Computed values

IrPd5 [P-6m2], (11-20) surface, 5.5 Å film; PBEsol; calculated E_g 0.00 eV
Sc-Rh-Pt-In compound ScRhPtIn [I-4m2, tetragonal], (100) facet, 10.7 Å thick film; HSE06; density of states within about 0.2 eV of the Fermi energy 0.311 states/eV per atom
barium iron tin oxide Ba3Fe2SnO9 [P4/mmm, tetragonal], neutral Ba vacancy defect (Vac_{Ba}) (site 1 of 2), supercell of 30 atoms; r2SCAN (remark: doubtful); spin polarization around the Fermi energy -11.06 %; total spin magnetic moment of the cell 14.45 Bohr magnetons
Bi2O2BrI, neutral Bi-on-I antisite (Bi_{I}) in a sheet, supercell of 24 atoms; SOGGA (remark: doubtful); work function φ 5.60 eV
As2Se3 [C2/m, monoclinic], substitutional W on the As site (W_{As}) (3-fold site), substitution level 1/12; SOGGA (remark: doubtful: the moment doesn't fit the electron count, so bands are partly filled on this k-mesh); total spin magnetic moment of the cell 2.581 Bohr magnetons; largest local spin magnetic moment μ_spin 1.452 Bohr magnetons
Fe-Ir-Rh compound FeIr2Rh [I4/mmm, tetragonal], (100) facet, 3.8 Å thick film; r2SCAN; calculated E_g 0.00 eV
yttrium cobalt silicide YCo2Si2 [I4/mmm, tetragonal], (100) facet, 7.7 Å thick film; HISS; work function φ 4.18 eV
Hg2CdSeO6 [P-1, triclinic]; r2SCAN; a-axis length 6.916 Å; b 7.197 Å; c lattice constant 7.536 Å; ρ_calc 7.351 g/cm^3; nearest-neighbor distance averaged over all atoms 1.856 Å; shortest nearest-neighbor distance 1.633 Å; vs lab value: a = 6.91, b = 7.179, c = 7.456 Å (diffraction, on the paper's own axes)
LiF2H [R-3m, rhombohedral]; r2SCAN; a-axis length 2.940 Å; c lattice constant 13.11 Å; vs lab value: a = 3.003, c = 13.186 Å (CsCl2I type)
Cu4La5P4O4Cl2 [I4/mmm, tetragonal], neutral Cl-on-Cu antisite (Cl_{Cu}), supercell of 38 atoms; vdW-DF3-opt1 (remark: doubtful: the cell, or its vacuum, may be too small for this result); density of states within about 0.4 eV of the Fermi energy 0.165 states/eV per atom
(100) Pb3SSe2 surface [P2_1/m, monoclinic], 14.8 Å thick film; HSEsol; E_vac − E_VBM 5.13 eV
NiAl2O4 [I41/amd], Hf substituting for Al, 1 in 8; HSE06; density of states within about 0.4 eV of the Fermi energy 0.087 states/eV per atom; spin polarization around the Fermi energy -100 %; total spin magnetic moment of the cell 7 Bohr magnetons; largest local spin magnetic moment μ_spin 1.675 Bohr magnetons
Sc2FeS4 [I41/amd], Al substituting for Fe, 1 in 4; r2SCAN (remark: doubtful: the run may have ended in a false, metastable or unconverged electronic or spin state); density of states within about 0.4 eV of the Fermi energy 0.290 states/eV per atom; spin polarization around the Fermi energy -77.72 %; total spin magnetic moment of the cell 11.21 Bohr magnetons; largest local spin magnetic moment μ_spin 3.368 Bohr magnetons
(110) Si surface [C2/m, monoclinic], hydrogen-terminated film, 10.8 Å thick; HISS; E_vac − E_VBM 5.99 eV
Y-Zr-Ga compound YZr2Ga9 [P4/mmm, tetragonal], substitutional Ta on the Zr site (Ta_{Zr}), substitution level 1/4; r2SCAN; a-axis length 4.134 Å; c lattice constant 12.30 Å; average bond length at the dopant site (12 nearest neighbors) 2.866 Å; ΔV/V (per-atom volumes) -1.157 %
Hf-Pt-Cu-Zn compound Hf3PtCu2Zn3 [P-62m, hexagonal]; r2SCAN+SOC; density of states within about 0.2 eV of the Fermi energy 0.672 states/eV per atom